Computed values

InGe3N3 [P-3]
functional: r²SCAN
atomic volume: 16 Å^3/atom

Ge3S5 [C2/c]
functional: r2SCAN+rVV10
atomic volume: 28 Å^3/atom

ZnGeF4 [Pnma]
functional: r²SCAN
atomic volume: 16 Å^3/atom

VMoC [P31m]
functional: r²SCAN
atomic volume: 12 Å^3/atom

Ta5N3 [Cm]
functional: r²SCAN
atomic volume: 13 Å^3/atom

Sr2RuNbO6 [P-62c]
functional: r²SCAN
atomic volume: 13 Å^3/atom

Y2ZrN2S2 [P2/c]
functional: r2SCAN+rVV10
atomic volume: 18 Å^3/atom

ScVGe [P4/nmm]
functional: r²SCAN
atomic volume: 17 Å^3/atom

LiScVO4 [Cmcm]
functional: r²SCAN
atomic volume: 11 Å^3/atom

Zr9C [P-3m1]
functional: r²SCAN
atomic volume: 22 Å^3/atom

CaCuN [P4_2/mmc]
functional: r²SCAN
atomic volume: 15 Å^3/atom

LiCu3Mn5O12 [I2_12_12_1]
functional: HSE06
atomic volume: 10 Å^3/atom

CoNi2Cu2 [P4/nmm]
functional: r²SCAN
atomic volume: 11 Å^3/atom

SbB2CO6 [P1]
functional: r2SCAN+rVV10
atomic volume: 12 Å^3/atom

BiGaO4 [I4_1md]
functional: r²SCAN
atomic volume: 12 Å^3/atom

GaHfN [Pma2], nonmagnetic calculation
functional: r²SCAN
atomic volume: 15 Å^3/atom

YPtIn [Pnma]
functional: r²SCAN
atomic volume: 22 Å^3/atom

CdCoMn2Ti2O8 [Imm2]
functional: r2SCAN+U
atomic volume: 12 Å^3/atom

Fe2GaO4 [P4_1]
functional: r2SCAN+U
atomic volume: 11 Å^3/atom

cuprite (Cu2O)
functional: r2SCAN+U+rVV10
atomic volume: 13 Å^3/atom
expt.: volume 12.97 Å³/atom (diffraction)

BaGa2Si4 [Cmc2_1], nonmagnetic calculation
functional: r²SCAN
atomic volume: 21 Å^3/atom

LiBe2AlO4 [I-4]
functional: r²SCAN
atomic volume: 8 Å^3/atom

BaIr6B4 [P6/mmm]
functional: r²SCAN
atomic volume: 15 Å^3/atom

AgBi2Te4 [R-3m]
functional: r2SCAN+rVV10
atomic volume: 34 Å^3/atom

Ca2OSe [P4/nmm]
functional: r²SCAN
atomic volume: 21 Å^3/atom

GeRuSiO6 [P1]
functional: r²SCAN
atomic volume: 11 Å^3/atom

Co2FeRuS5 [Cm]
functional: r2SCAN+rVV10
atomic volume: 17 Å^3/atom

Ti2SnO5 [C2/m]
functional: r2SCAN+rVV10
atomic volume: 13 Å^3/atom

V2MnH6 [I4/mmm]
functional: r²SCAN
atomic volume: 7 Å^3/atom

GeS2 [Ibam], no spin
functional: r2SCAN+rVV10
atomic volume: 26 Å^3/atom
expt.: GeS2 (I-42d): volume 22.88 Å³/atom (diffraction)

Ge2TcO6 [P1]
functional: r²SCAN
atomic volume: 10 Å^3/atom

Ni4Si3 [I4/mmm]
functional: r²SCAN
atomic volume: 11 Å^3/atom